DFT results

## Re2SSeTe2 (P3m1)
rev-vdW-DF2 results
cell volume per atom: 21.4 Å³/atom

## BiSbSeTe2, 2D form, two layers, parallel, Te over Te
PBE+D3(BJ) results
remark: doubtful
electron affinity χ: 4.33 eV

## TaW2 (Fmmm)
PW91 results
remark: doubtful: it includes the strain energy of another functional's geometry
E_f: -0.06 eV per atom

## TaNb5C6 (P-62m)
rSCAN results
D(E) averaged from about 0.4 eV below to about 0.4 eV above EF: 0.417 states/eV per atom

## SnS2, sheet, two layers, parallel, S over a deeper S
LDA results
computed lowest direct bandgap: 1.551 eV

## VWSi2C4 (P3m1), 1 + 1 superlattice
PET-MAD-S 1.6 (machine-learned potential) results
bulk modulus B0: 228 GPa

## Pd2SiGe (P21/c), 2 + 2 superlattice
r2SCAN results
computed electronic band gap: 0.00 eV

## MoCrAlC (P63mc)
PBE results
remark: doubtful: it includes the strain energy of another functional's geometry
E_f: -0.14 eV per atom

## YScIn (P3m1), 4 + 4 superlattice
AM05 results
remark: doubtful
D(E) averaged from about 0.4 eV below to about 0.4 eV above EF: 1.123 states/eV per atom

## HgGeSe2, 2D form, two layers, turned 180°, Se over a hollow
r2SCAN results
computed electronic band gap: 0.00 eV

## LiGaSeS (P2/c), 2 + 2 superlattice
PBEsol results
E_f: -0.86 eV per atom

## CdHgZn2Se4 (P3m1), 1 + 1 superlattice
Stillinger-Weber (force field) results
bulk modulus B0: 60 GPa

## aluminum antimonide (AlSb) (F-43m)
PBEsol results
empirical Vickers hardness estimate: 4.347 GPa
polycrystalline P-wave velocity: 4.657 km s⁻¹
shear sound speed (polycrystalline): 2.652 km s⁻¹
θD from elastic constants: 281.9 K
lab value: Knoop hardness 4 GPa, longitudinal speed of sound 4.91 km/s, transverse speed of sound 2.84 km/s, Debye temperature 292 K (zincblende, 300 K)

## molybdenum diselenide (MoSe2), 2D form, two layers, turned 180°, Se over Se
HSE06 results
electron affinity χ: 3.74 eV

## SnSb (P6/mmm), 1 + 1 superlattice
revPBE results
cell volume per atom: 29.3 Å³/atom
lab value: SnSb (Fm-3m): volume 28.79 Å³/atom (diffraction)

## Co2Ir2NiCu3 (P2), 1 + 1 superlattice
MACE-MPA-0 (machine-learned potential) results
θD from elastic constants: 366.2 K